DFT results

With r²SCAN, we obtain for monoclinic PbYGe (Pm, No. 6) a mass density of 8.142 g/cm^3, an avg. NN distance r$_{NN}$ of 2.972 angstrom, a Ge–neighbour distance averaged over the 2 closest atoms of 2.917 angstrom and a Pb–neighbour distance averaged over the 2 closest atoms of 2.917 angstrom.
Calculations on cubic CmCo$_{2}$ (Fd$\bar{3}$m, No. 227) with LDA (remark: not the ground state) yield an average DOS within approximately ±0.2 eV of the Fermi level of 1.604 states/eV per atom, a spin polarization near the Fermi level of 27.87 % and a highest spin moment of any atom of 6.449 μB.
With LDA, we obtain for hexagonal hafnium(IV) telluride (P6$_{3}$mc, No. 186) a mean atomic volume of 28 Å³/atom.
With PBEsol, we obtain for orthorhombic Ag$_{4}$FrBr$_{5}$ (Immm, No. 71) (same cell size and shape as FrK$_{4}$Br$_{5}$) a softest optical mode frequency at q = 0 (negative if unstable) of -68.60 cm⁻¹.
With PBEsol, we obtain for tetragonal MgCs$_{2}$I$_{4}$ (I4/mmm, No. 139) an average electronic part of the relative permittivity of 3.521, a directionally averaged long-wavelength refractive index of 1.877 and an optical anisotropy Δn (n$_{e}$ − n$_{o}$) of -0.037.
Calculations on MgCdZn2S4 (P3m1) with PBEsol yield a ΔE$_{f}$ of -0.9 eV/atom.
With PET-OMat-S (machine-learned potential), we obtain for monoclinic CdZn$_{2}$Rh$_{6}$Ba$_{3}$ (C2/m, No. 12) an arithmetic mean of the Voigt and Reuss shear moduli of 21.36 GPa, an E$_{VRH}$ of 57.34 GPa, a highest zone-center phonon frequency of the computed cell of 221.5 cm⁻¹, an energy relative to the composition-weighted average of BaRh$_{2}$Zn and BaRh$_{2}$Cd in their R$\bar{3}$m forms of 8.794 meV/atom, a Poisson's ratio from the Hill-averaged bulk and shear moduli of 0.342 and a polycrystalline P-wave velocity of 3.569 km s⁻¹.
With PBEsol, we obtain for monoclinic Cu$_{6}$Pt$_{3}$NiCo$_{2}$ (C2/m, No. 12) a ΔE$_{f}$ of 0.0 eV/atom.
With SevenNet-0 (machine-learned potential), we obtain for tetragonal Sn$_{3}$V (I4/mmm, No. 139) a ΔE$_{f}$ of 0.3 eV/atom.
With RS-DDH, we obtain for triclinic CdKSbBrCl$_{5}$ (P1, No. 1) a calculated band gap E$_{g}$ of 5.3 eV.
Calculations on BaH2 (Pnma) with PET-OMAD-S (machine-learned potential) yield a mean atomic volume of 18 Å³/atom. As measured, it has a volume of 18.54 Å³/atom (diffraction).
Calculations on orthorhombic AgCs$_{2}$As (Cmcm, No. 63) with r2SCAN+D4 (remark: without LO-TO splitting) yield a top zone-centre optical mode of 215 cm⁻¹.
Calculations on triclinic GaAuTe$_{2}$ (P1, No. 1) with rVV10 yield a ΔE$_{f}$ of -0.1 eV/atom.
With PBEsol, we obtain for ilmenite-type magnesium titanium trioxide (+3% biaxial strain in (11$\bar{2}$0), no Poisson relaxation) a calculated band gap E$_{g}$ of 3.5 eV. As measured, unstrained MgTiO3 (R-3) has a band gap of 3.7 eV (298 K).
Calculations on trigonal Zn$_{6}$HgCdS$_{8}$ (P3m1, No. 156) with PET-MAD-S 1.6 (machine-learned potential) yield a second-order elastic constant C$_{44}$ of 21.07 GPa, a Poisson's ratio from the Hill-averaged bulk and shear moduli of 0.332, a polycrystalline P-wave velocity of 4.692 km s⁻¹, a transverse elastic wave velocity in the polycrystal of 2.356 km s⁻¹ and a Debye characteristic temperature from elastic data of 285.0 K.
Calculations on orthorhombic PNO$_{2}$F$_{6}$ (Cmmm, No. 65) (at 0.5 GPa) with HSE06+D3 yield a relative volume change of -2.621 %.
Calculations on Zr4Si2CN (P-3m1) (-2.25% biaxial strain in the (0001) plane, other dimensions held) with MS0 yield an average DOS within approximately ±0.2 eV of the Fermi level of 0.318 states/eV per atom, an energy relative to the unstrained structure of 19.51 meV/atom and an average in-plane stress (tensile positive) of -8.919 GPa.
Calculations on tetragonal Zn$_{3}$AuPd$_{2}$ (P4/mmm, No. 123) (biaxial ε$_{∥}$ = +1%, (001) plane) with r²SCAN yield a lattice parameter a of 2.980 angstrom, a c-axis lattice parameter of 9.852 angstrom, a mass density of 11.50 g/cm^3, an avg. NN distance r$_{NN}$ of 2.653 angstrom, a shortest Au nearest-neighbour distance of 2.746 angstrom and a first-shell Au bond distance (max.) of 2.980 angstrom.
With LDA, we obtain for orthorhombic titanium orthosilicate (Cmmm, No. 65) a ΔE$_{f}$ of -3.2 eV/atom.
Calculations on trigonal AlNb$_{2}$WC$_{2}$ (P3m1, No. 156) with PBEsol yield an average DOS within approximately ±0.4 eV of the Fermi level of 0.414 states/eV per atom, an arithmetic mean of the Voigt and Reuss shear moduli of 140.4 GPa, an E$_{VRH}$ of 349.8 GPa, a second-order elastic constant C$_{11}$ of 413.2 GPa, a second-order elastic constant C$_{12}$ of 150.0 GPa and a second-order elastic constant C$_{13}$ of 141.0 GPa.
With HSE06, we obtain for tetragonal CuPtZr$_{4}$ (P4/mmm, No. 123) a calculated band gap E$_{g}$ of 0.0 eV.
Calculations on Gd3ScO (Pm-3m) (at 6 GPa) with PBEsol+SOC (remark: not the ground state) yield a calculated band gap E$_{g}$ of 0.0 eV.
With LC-ωPBE, we obtain for tetragonal ReK$_{2}$RbO$_{4}$ (I$\bar{4}$, No. 82) a calculated minimum vertical band gap of 9.264 eV, an arithmetic mean of the Voigt and Reuss shear moduli of 14.39 GPa, an E$_{VRH}$ of 37.53 GPa, a second-order elastic constant C$_{11}$ of 79.44 GPa, a second-order elastic constant C$_{12}$ of 23.16 GPa and a second-order elastic constant C$_{13}$ of 22.19 GPa.
With WC, we obtain for zinc-blende BeS (F-43m) (-1% biaxial strain in the (111) plane) an energy relative to the unstrained structure of 2.301 meV/atom and an average in-plane stress (tensile positive) of -2.403 GPa.